According to HSE06 hybrid DFT, an In_Ca center in CaSc2O4 [Cmcm] (on 1 of 6 sublattice sites) has a calculated maximum gap around the Fermi energy of 4.290 eV and a calculated E_LUMO − E_HOMO of 0.000 eV.

According to MN12-SX, K3Ta2NbO9 [Cmmm] has a calculated maximum gap around the Fermi energy of 3.494 eV and a calculated E_LUMO − E_HOMO of 3.494 eV.

In experiments on Mg3N2 (Ia-3), the band gap is 2.8 eV. According to PBEsol+D3(BJ), Mg3N2 [P6_3/mmc] has a calculated maximum gap around the Fermi energy of 1.270 eV and a calculated E_LUMO − E_HOMO of 1.270 eV.

According to DD-PBE0, ordered Hg0.25Zn0.75S [Pmn2_1] has a calculated maximum gap around the Fermi energy of 2.456 eV and a calculated E_LUMO − E_HOMO of 2.456 eV.

At the PBEsol0 level, In3Ga2AlSb6 [P-4m2] shows a calculated maximum gap around the Fermi energy of 0.974 eV and a calculated E_LUMO − E_HOMO of 0.974 eV.

At the HSE06 hybrid DFT level, a neutral O vacancy (3-fold site) in NaBiHf2O6 [C2/m] (30-atom cell) shows a calculated maximum gap around the Fermi energy of 2.450 eV and a calculated E_LUMO − E_HOMO of 2.450 eV.

At the GFN1-xTB (tight binding) level, a V_Se (q = 0) center (site 5 of 5) in ordered W0.4Mo0.6SSe [Cm] (30-site supercell) (remark: doubtful: it relaxed to a cell whose proportions differ from the given one's by over 8%) shows a calculated maximum gap around the Fermi energy of 0.708 eV and a calculated E_LUMO − E_HOMO of 0.708 eV.

Measurements on undoped AgGaSe2 (chalcopyrite, I-42d) find a band gap of 1.74 eV (direct). According to r2SCAN+D3(BJ)-ATM, a Mo_Ga center in chalcopyrite AgGaSe2 [I-42d] (on 1 of 10 sublattice sites) has a calculated maximum gap around the Fermi energy of 0.400 eV and a calculated E_LUMO − E_HOMO of 0.000 eV.

At the HSE06 hybrid DFT level, HgZn3Se4 [Pmn21] shows a calculated maximum gap around the Fermi energy of 1.614 eV and a calculated E_LUMO − E_HOMO of 1.614 eV.

Experiment gives undoped RuAl2 (Fddd) a band gap of 0.3 eV (polycrystal, 95% dense, Arrhenius fit of resistivity above 500 K). At the HSE06 hybrid DFT level, Mo substituting for Ru in RuAl2 [Fddd] (1 in 8) (remark: doubtful: the moment doesn't fit the electron count, so bands are partly filled on this k-mesh) shows a calculated maximum gap around the Fermi energy of 0.336 eV, a calculated E_LUMO − E_HOMO of 0.000 eV, a net spin magnetization integrated over the cell of 1.75 μ_B and a highest spin moment of any atom of 0.923 μ_B.

According to r2SCAN+rVV10, a neutral Ca vacancy in CaFeSbO5 [C2/c] (32-atom cell) has a calculated maximum gap around the Fermi energy of 0.881 eV and a calculated E_LUMO − E_HOMO of 0.000 eV.

According to HISS, La2W2O9 [P-1] has a calculated maximum gap around the Fermi energy of 5.379 eV and a calculated E_LUMO − E_HOMO of 5.379 eV.

As measured, V2O5 (Pmmn) has a band gap of 2.17 eV (n-type, bulk oxide). At the rVV10 level, a Lu_V center (5-fold site) in V2O5 [P-1] (on 1 of 8 sublattice sites) shows a calculated maximum gap around the Fermi energy of 0.908 eV and a calculated E_LUMO − E_HOMO of 0.000 eV.

At the SOGGA11-X level, Ba2NbIrO6 [Fm-3m] shows a calculated maximum gap around the Fermi energy of 5.351 eV and a calculated E_LUMO − E_HOMO of 5.351 eV.

In experiments on undoped BeO (wurtzite, P63mc), the band gap is 10.6 eV. According to DD-PBE0, Ag on the Be site in wurtzite BeO [P63mc, no. 186] (substituted fraction x = 1/18) has a calculated maximum gap around the Fermi energy of 6.072 eV, a calculated E_LUMO − E_HOMO of 0.000 eV, a net spin magnetization integrated over the cell of 1 μ_B and a highest spin moment of any atom of 0.358 μ_B.

According to HSE06+D3(BJ), WCl3Br [Immm] (remark: doubtful) has a calculated maximum gap around the Fermi energy of 1.105 eV.

At the HSE12 level, Cl substituting for F (next to 2 Li and 2 Mn) in Li2MnF5 [P-1] (1 in 20) shows a calculated maximum gap around the Fermi energy of 4.464 eV, a calculated E_LUMO − E_HOMO of 4.464 eV, a net spin magnetization integrated over the cell of 0.000 μ_B and a highest spin moment of any atom of 3.448 μ_B.

In experiments on GaAs0.6Sb0.4 (alloy, F-43m), the band gap is 0.95 eV (298 K, E0 transition; flash-evaporated films and bulk samples, optical measurement). According to SCAN+rVV10, a V_Sb (q = 0) center in ordered GaAs0.6Sb0.4 [I-4m2] (30-site supercell) has a calculated maximum gap around the Fermi energy of 0.265 eV and a calculated E_LUMO − E_HOMO of 0.000 eV.

At the HSE06 hybrid DFT level, BeCdGe2P4 [I-4] shows a calculated maximum gap around the Fermi energy of 1.720 eV and a calculated E_LUMO − E_HOMO of 1.720 eV.

In experiments on undoped ZnS (sphalerite, F-43m), the band gap is 3.6 eV. At the HSE06 hybrid DFT level, an Ir_Zn center (site 5 of 8) in ZnS [P3m1] (on 1 of 24 sublattice sites) shows a calculated maximum gap around the Fermi energy of 1.566 eV, a calculated E_LUMO − E_HOMO of 1.566 eV and a net spin magnetization integrated over the cell of 3 μ_B.

Experimentally, undoped YCuO2 (phase not stated) has an optical gap of 3.5 eV. According to r2SCAN0, a Cd_Cu center in 2H-YCuO2 (on 1 of 8 sublattice sites) has a calculated maximum gap around the Fermi energy of 1.885 eV, a calculated E_LUMO − E_HOMO of 1.471 eV, a net spin magnetization integrated over the cell of 1 μ_B and a highest spin moment of any atom of 0.212 μ_B.

According to OFR2, Mg5PbGe6O18 [P1] (small pair separation) has a calculated maximum gap around the Fermi energy of 2.299 eV and a calculated E_LUMO − E_HOMO of 2.299 eV.

At the LDA+U level, vanadium substituting for titanium (5-fold site) in Ti3SiO8 [Cm] (on 1 of 9 sublattice sites) shows a calculated maximum gap around the Fermi energy of 2.286 eV and a calculated E_LUMO − E_HOMO of 2.286 eV.

According to HSE06 hybrid DFT, a Ru_Ta center (6-fold site) in LiSrHTa2O7 [Ama2] (12.5% Ru-doped) has a calculated maximum gap around the Fermi energy of 2.233 eV, a calculated E_LUMO − E_HOMO of 2.233 eV and a net spin magnetization integrated over the cell of 3 μ_B.